Calculated properties

With PBEsol, we obtain for NaAg<sub>3</sub>HfO<sub>4</sub> in P-43m (remark: without LO-TO splitting) a highest Γ-point phonon frequency of 599 1/cm.
Calculations on rhombohedral UCaO<sub>4</sub> with PBEsol (remark: without LO-TO splitting) yield a highest Γ-point phonon frequency of 684 1/cm. When it is measured, the highest zone-centre phonon is 695 cm⁻¹ (powder, micro-Raman spectroscopy).
With r2SCAN, we obtain for Hg2MgSSe2 in P-3m1 (remark: without LO-TO splitting) a highest Γ-point phonon frequency of 241 1/cm.
With HSE06+D3(BJ), we obtain for C<sub>2</sub>H<sub>2</sub>N<sub>6</sub>O<sub>4</sub> in P2<sub>1</sub>/c (remark: without LO-TO splitting) a highest Γ-point phonon frequency of 3218 1/cm.
Calculations on Li2Sc2SiS6 in Cc with PBEsol (remark: without LO-TO splitting) yield a highest Γ-point phonon frequency of 554 1/cm.
With PET-OMat-S (machine-learned potential), we obtain for AlMoN<sub>2</sub> in P-3m1 (remark: without LO-TO splitting) a highest Γ-point phonon frequency of 724 1/cm.
Calculations on GaBPAs in R3m (-1.2% biaxial strain parallel to (0001)) with HSE06 (remark: without LO-TO splitting) yield a highest Γ-point phonon frequency of 735 1/cm.
With SevenNet-0 (machine-learned potential), we obtain for La4TiTeSe2 in I4/mmm (remark: without LO-TO splitting) a highest Γ-point phonon frequency of 157 1/cm.
Calculations on HgZn<sub>3</sub>Se<sub>2</sub>Te<sub>2</sub> in Pmm2 with r2SCAN (remark: without LO-TO splitting) yield a highest Γ-point phonon frequency of 206 1/cm.
With PBEsol, we obtain for Ti<sub>2</sub>FeCo<sub>9</sub> in P4/mmm (remark: without LO-TO splitting) a highest Γ-point phonon frequency of 301 1/cm.
Calculations on Y<sub>3</sub>Ir<sub>3</sub>Sn in Cmcm with r2SCAN (remark: without LO-TO splitting) yield a highest Γ-point phonon frequency of 196 1/cm.
Calculations on Al<sub>3</sub>B<sub>2</sub>As<sub>5</sub> in Imm2 with PET-OMAD-S (machine-learned potential) (remark: without LO-TO splitting) yield a highest Γ-point phonon frequency of 596 1/cm.
Calculations on Mg<sub>2</sub>Sc<sub>2</sub>Li in I4/mmm with PBEsol (remark: without LO-TO splitting) yield a highest Γ-point phonon frequency of 388 1/cm.
Calculations on C22H25Br2NO2S2Ge in P-1 with rVV10 (remark: without LO-TO splitting) yield a highest Γ-point phonon frequency of 3130 1/cm.
Calculations on Sr<sub>4</sub>ZnO<sub>5</sub> in I4/m with rigid-ion Morse (force field) (remark: without LO-TO splitting) yield a highest Γ-point phonon frequency of 495 1/cm.
With PET-OMAD-S (machine-learned potential), we obtain for TaRuCo<sub>2</sub> in P4/mmm (under uniaxial strain of +1.2% in the [100] direction) (remark: without LO-TO splitting) a highest Γ-point phonon frequency of 247 1/cm.